Calculated properties

According to GGA-PBEsol, cubic Ru (111) (Fm-3m) (slab thickness = 13.0 Å) has a work function of 5.12 eV. When Ru (hcp, P63/mmc) is measured, the work function is 4.71 eV (298 K). At the PBE+D3(BJ) level, cubic Ag2 Cd1 Li1 (Fm-3m) shows a density of states within about 0.2 eV of the Fermi level of 0.294 states/eV per atom and a mean Fermi velocity of 12.11 10⁵ m/s. According to LDA, rhombohedral ordered KCl₀.₅I₀.₅ (11-20) (R-3m) (slab thickness = 11.4 Å) has an electron affinity of 1.92 eV. According to GGA-PBE, tetragonal SiS₂ (110) (slab thickness = 12.0 Å) has an ionization energy of 6.77 eV. At the GGA-PBEsol level, a neutral Zr vacancy (site 2 of 2) in monoclinic ordered Hf₀.₂Zr₀.₄Ti₀.₄N (Cm) (30 atoms per supercell, pure elements as reference) shows a formation energy of 3.18 eV. At the GGA-PBE level, cubic Cs1 F6 In1 Rb1 Sc1 (F-43m) shows a formation energy of -3.04 eV per atom. At the GGA-PBEsol level, hexagonal ordered Ta₀.₅Nb₀.₅C (11-20) (P-6m2) (slab thickness = 4.5 Å) shows a density of states within about 0.2 eV of the Fermi level of 0.600 states/eV per atom. According to rVV10, rhombohedral Pb1 S1 Se1 Sn1 (11-20) (R3m) (slab thickness = 10.5 Å) (remark: doubtful: it includes the strain energy of another functional's geometry) has a surface energy of 0.54 J/m². At the GGA-PBEsol level, a slab model of the (110) surface of Ag2 La1 Mg1 (slab thickness of about 10 Å, surface indexed in the ordered cell) shows a theoretical band gap of 0.00 eV. According to PET-OMat-S+D3(BJ) (machine-learned potential), rhombohedral Bi1 Sb1 Te3 (R3m) has a volume of 32.9 Å³ per atom. At the PBE0@PBE level, hexagonal K3 Sb1 (P6₃/mmc) shows a theoretical band gap of 1.51 eV. In experiments on it, the band gap is 1.1 eV (α). According to GGA-PBEsol, the (010) surface of NbWMo (Fmm2) (11.3 Å film) has a surface energy of 3.07 J/m². At the WC level, rhombohedral ordered PbS₀.₅Se₀.₅ (R-3m) (remark: doubtful: the gap is so narrow that the bands may be crossed or inverted) shows a theoretical smallest direct gap of 0.127 eV. In the lab, PbS0.5Se0.5 (alloy, Fm-3m) shows a band gap of 0.33 eV (300 K). At the GGA-PBE level, MgAgAs-type TiPtGe (110) (slab thickness = 6.4 Å) shows a mean distance to the nearest neighbour of 2.541 Å, a distance between the film's outermost nuclei of 4.405 Å and a shortest distance between two atoms of 2.501 Å. According to GGA-PBE, Hg substituting for Zn in CdZn3S4 (P-43m) (1 in 12) has a lattice constant a of 5.591 Å, a mean distance from the doped site to its 4 nearest neighbours of 2.569 Å and a change in volume per atom of 1.806 %. At the GGA-PBEsol level, a neutral S vacancy (site 4 of 6) in trigonal Cd2 Hg1 S3 (P3m1) (36 atoms per supercell, pure elements as reference) shows a formation energy of 2.10 eV.